Calculated properties

[rigid-ion Morse (force field)] cubic strontium titanate, -2.4% [111] uniaxial strain: strain energy Es = 6.754 meV atom⁻¹, σ (uniaxial, tension positive) = -7.495 GPa
[PET-OMAD-S (machine-learned potential)] zinc-blende beryllium sulfide (F-43m, No. 216), -1% [001] uniaxial strain: V/N = 14.1 A^3/atom
[DFT (PBE)] AlNbO4 (P-4m2), at 10 GPa (remark: doubtful): electron effective mass m* = 0.72 mₑ
[GW (G₀W₀@PBE)] rhombohedral barium titanate, +3% [0001] uniaxial strain: computed smallest direct gap = 4.433 eV [experiment: unstrained BaTiO3 (tetragonal, P4mm): smallest direct gap 3.05 eV (single crystal, 298 K, from k^2 extrapolation, optical absorption edge)]
[PW91] Pd4FePt3 (I4/mmm, No. 139), fixed Ni4FePt3 cell: total magnetic moment per atom = 0.54 μB/atom
[DFT (PBEsol)] In3GaN4 (P3m1, No. 156), (10-10)-plane biaxial strain: +1.2%: strain energy Es = 3.070 meV atom⁻¹, average in-plane stress (σxx + σyy)/2 (tensile > 0) = 2.949 GPa
[MACE-MPA-0 (machine-learned potential)] SnGe4Pb (P21, No. 4): VRH shear modulus G = 24.06 GPa, Hill-averaged Young's modulus = 62.10 GPa, VRH Poisson's ratio = 0.291, polycrystalline longitudinal elastic wave velocity vl = 3.654 km s⁻¹, S-wave velocity of the polycrystalline material = 1.984 km s⁻¹, Debye temperature ΘD from the average sound velocity = 217.3 K
[DFT (PBE)] Hf2CoNi3Si4 (C222, No. 21), (100)-plane biaxial strain: -0.75%: a-axis lattice constant = 5.327 angstrom, b-axis lattice constant = 9.630 angstrom, cell length c = 5.251 angstrom, mass density = 8.685 g/cm^3, mean nearest-neighbour (NN) spacing = 2.371 angstrom, min. Ni–1NN distance = 2.252 angstrom
[DFT (PBEsol)] GeSc2Te4 (I-4m2): V/N = 28.5 A^3/atom
[rev-vdW-DF2] GeBi3SbTe7 (P3m1): electron effective mass m* = 0.11 mₑ
[DFT (r2SCAN)] Ga2AlP3 (P63mc, No. 186) (remark: doubtful: it includes the strain energy of another functional's geometry): E_rel (reference: P3m1 ordering, 33% unlike pairs) = 0.053 meV atom⁻¹
[RPBE] Ge2SbAlS5, freestanding sheet, -0.8% in-plane biaxial strain: computed band gap = 0.49 eV
[MACE-MPA-0 (machine-learned potential)] MgCdZnO3 (P3m1), +1% biaxial strain in the (0001) plane, other dimensions held: strain energy Es = 1.865 meV atom⁻¹, average in-plane stress (σxx + σyy)/2 (tensile > 0) = 2.127 GPa
[PBE0@PBE] LiAgIn2Te4 (I-4, No. 82): computed smallest direct gap = 2.234 eV
[DFT (PBEsol)] Cd3ZnS2Se2 (Cmm2, No. 35): V/N = 24.8 A^3/atom
[DFT (PBE)] MgZn3O4 (P3m1, No. 156), (10-10)-plane biaxial strain: -2.25%: (10-10) out-of-plane strain = 2.362 %
[DFT (PBE)] arsenopyrite (iron arsenic sulfide), (100)-plane biaxial strain: +2% (remark: doubtful): direction-averaged hole mass mh (harmonic mean) = 1.746 mₑ
[MACE-MPA-0 (machine-learned potential)] CaAg (Cmcm), +0.5% biaxial strain in the (001) plane: V/N = 27.5 A^3/atom [experiment: unstrained CaAg (Cmcm): volume 27.22 Å³/atom (diffraction)]
[DFT (PBE)] SnSi6C7 (R3m): computed smallest direct gap = 2.331 eV
[BLYP] Mg2Cu3O5 (Imm2, No. 44) (remark: doubtful: it includes the strain energy of another functional's geometry): E_f = -1.40 eV per atom
[LAK] zircon-type gadolinium vanadate, (110)-plane biaxial strain: +2%: total magnetic moment per atom = 1.17 μB/atom
[DFT (PBEsol)] B3V3N8 (P-6), -4.5% uniaxial strain along [1-100], other dimensions held: computed band gap = 0.00 eV
[DFT (r2SCAN)] ZrSi3O8 (C2/m): electron effective mass m* = 1.30 mₑ
[DFT (r2SCAN)] PtNi2 (P21/m, No. 11), in the ferromagnetic phase: density of states N(E) averaged over approximately EF ± 0.2 eV = 0.853 states/eV per atom, spin polarization near EF = -64.26 %, highest spin magnetic moment among all atomic sites = 0.933 μ_B
[DFT (PBE)] Zr2TiMoSi8 (P2, No. 3), -1% [100] uniaxial strain: a-axis lattice constant = 6.021 angstrom, b-axis lattice constant = 4.920 angstrom, cell length c = 6.130 angstrom, mass density = 5.042 g/cm^3, mean nearest-neighbour (NN) spacing = 2.558 angstrom, min. Si–1NN distance = 2.519 angstrom
[AM05] Sr2HfZrO6 (P4/mbm) (remark: doubtful: it includes the strain energy of another functional's geometry): ΔE relative to the I4/m configuration = 0.111 meV atom⁻¹
[DFT (PBE)] LiPd3 (Pm-3m, No. 221): computed band gap = 0.00 eV
[DFT (PBEsol)] lanthanum yttrium oxide (LaYO3) (P3m1, No. 156) (remark: without LO-TO splitting): highest phonon wavenumber at q = 0 (without LO–TO splitting) = 494 1/cm
[DFT (r2SCAN)] Li2VSe2 (P-4m2, No. 115), 33% unlike-species pairs, P-4m2 ordering (remark: doubtful: it includes the strain energy of another functional's geometry): E_rel (reference: P-4m2 ordering, 67% unlike pairs) = 48.37 meV atom⁻¹
[RPBE] NaCl-type scandium bismuthide: density of states N(E) averaged over approximately EF ± 0.2 eV = 0.198 states/eV per atom, average Fermi velocity = 5.887 10⁵ m/s
[DFT (r2SCAN)] β-quartz silica (remark: doubtful: it includes the strain energy of another functional's geometry): energy per atom referenced to the P213 structure = -1.23 meV atom⁻¹
[PET-OMAD-S (machine-learned potential)] In2B2PSb3 (P3m1, No. 156): E_f = 0.28 eV per atom